With AM05, we obtain for Pd4 Ru1 Ti3 in #123 a theoretical band gap of 0.0 eV.

With r2SCAN+rVV10, we obtain for Al8As7N in F-43m (remark: doubtful: it includes the strain energy of another functional's geometry) a ΔE_mix vs. F4̄3m AlAs and F4̄3m AlN of 162.0 meV atom⁻¹.

With r²SCAN, we obtain for gamma-molybdenum monocarbide in #187 (-2% isotropic strain within the (0001) plane) a N(E) within ~0.2 eV of EF of 0.190 states/eV per atom, a ⟨vF⟩ of 5.838 10⁵ m/s, a strain energy per atom of 21.55 meV atom⁻¹ and a mean in-plane stress (negative in compression) of -17.50 GPa.

Calculations on Ba1 In4 O9 Sr2 in #155 with r²SCAN (remark: doubtful) yield a hole effective mass mh* harmonically averaged over directions of 1.337 mₑ.

Calculations on Ag1 Pd1 Zn3 in #15 (5 GPa) with GGA-PBEsol yield a N(E) within ~0.2 eV of EF of 0.276 states/eV per atom.

With r2SCAN+rVV10, we obtain for L12 TiPd₃ (ε_biax = +1.5% in the (111) plane, all other strains zero) (remark: doubtful: the average over energy may be far from the value at the Fermi level itself, and can even change the other way) a N(E) within ~0.2 eV of EF of 0.526 states/eV per atom.

Calculations on Ge2 Hf1 Nb1 Ta2 in #63 (2.5 GPa) with r²SCAN (remark: without LO-TO splitting) yield an ω_max(Γ) of 274 cm^-1.

Calculations on ordered BeHg₀.₅Zn₀.₅S₂ in #8 with GGA-PBEsol (remark: without LO-TO splitting) yield an ω_max(Γ) of 579 cm^-1.

Calculations on B2 VFe with LDA yield a N(E) within ~0.4 eV of EF of 1.494 states/eV per atom, a spin polarisation near the Fermi level of 34.95 % and a largest on-site spin moment of 0.676 Bohr magnetons. In experiments on it, the ordered moment is 0.91 μB (for Fe, ordered alloy, average Fe moment).

With HSE, we obtain for titanium orthosilicate in #65 (with the lattice vectors of SnSiO₄) a theoretical band gap of 2.6 eV.

With HSE, we obtain for Hf2 N4 V1 Zr1 in #187 a formation energy of -1.5 eV atom⁻¹.

With MS-PBEl, we obtain for Mg4 O1 P2 in #139 a theoretical direct gap Eg,dir of 2.270 eV.

Calculations on BaSr2ZnTe4 in P2/m with r²SCAN yield a hole effective mass mh* harmonically averaged over directions of 0.362 mₑ.

With GGA-PBEsol, we obtain for Mo1 Nb3 Ru2 in #65 a N(E) within ~0.2 eV of EF of 0.756 states/eV per atom.

With HSE, we obtain for Bi1 Ir1 S1 in #29 a theoretical band gap of 1.3 eV.

With SG4, we obtain for Pb3Sn2HgTe6 in C2/m a formation energy of -0.3 eV atom⁻¹.

Calculations on In1 Pd5 in #123 with LDA (remark: doubtful: it includes the strain energy of another functional's geometry) yield a formation energy of -0.2 eV atom⁻¹.

With r²SCAN, we obtain for In1 La1 O1 Y2 in #123 (with the lattice vectors of Y₂ScInO) a N(E) within ~0.2 eV of EF of 0.480 states/eV per atom, a direction-averaged ωp of 4.109 eV, a bare in-plane plasma frequency ωp,ab of 4.320 eV, a c-axis Drude plasma frequency of 3.652 eV, a direction-averaged resistivity scaling figure of merit (ρ0λ) of 16.11 10⁻¹⁶ Ω m² and an in-plane ρλ product of 14.65 10⁻¹⁶ Ω m².

Calculations on ordered GeS₀.₂₅Se₀.₂₅Te₀.₅ in #160 (4.5 GPa) with MS2 yield a cell volume per atom of 22 Å3/atom.

Calculations on Hf1 S4 Sn1 in #164 with PET-OMAD-S+D3(BJ) (machine-learned potential) yield a cell volume per atom of 21 Å3/atom.

Calculations on Ga4PN2Sb in Pm with r²SCAN yield a formation energy of -0.2 eV atom⁻¹.

Calculations on Al2 Ga3 N4 P1 in #8 (+1% isotropic strain within the (010) plane) with HSE yield a theoretical band gap of 1.0 eV.

Calculations on Ba3 C4 Mg1 N8 in #166 with GGA-PBEsol yield an average ε∞ of 3.438, a zero-frequency electronic refractive index (directional average) of 1.854 and a Δn (ne − no) of 0.402.

With optPBE-vdW, we obtain for Pt1 Se6 Sn1 Zr1 in #8 a formation energy of -0.7 eV atom⁻¹.

With vdW-DF2, we obtain for orthorhombic zinc silicon nitride in #33 a formation energy of -0.7 eV atom⁻¹.

With HSE, we obtain for Ge1 Mn3 in #194 (remark: doubtful) a cell volume per atom of 16 Å3/atom.

Calculations on Al1 Pt1 Ru1 Ti1 in #216 with mTASK yield a N(E) within ~0.2 eV of EF of 0.781 states/eV per atom and a ⟨vF⟩ of 3.046 10⁵ m/s.

With PET-OMAD-S (machine-learned potential), we obtain for In4 N4 S1 Zn1 in #160 (+1% isotropic strain within the (0001) plane) a strain energy per atom of 2.331 meV atom⁻¹ and a mean in-plane stress (negative in compression) of 2.279 GPa.

Calculations on ordered Ta₀.₂₅Nb₀.₇₅Ga in #8 with r²SCAN yield a cell volume per atom of 16 Å3/atom.

With r²SCAN, we obtain for Cs1 K2 O8 P2 Sc1 in #164 (under uniaxial strain of +1.2% in the [112̄0] direction) a min. optical phonon freq. at Γ (imag. as negative) of 58.55 cm^-1, an average ε∞ of 2.849 and a zero-frequency electronic refractive index (directional average) of 1.688.

With HSE, we obtain for Ni1 Pd7 in #225 a formation energy of -0.1 eV atom⁻¹.

Calculations on Ag1 Ti1 in #51 with GGA-PBEsol yield a cell volume per atom of 16 Å3/atom. Experimentally, Ag1 Ti1 (P4/mmm) has a volume of 17.17 Å³/atom (diffraction).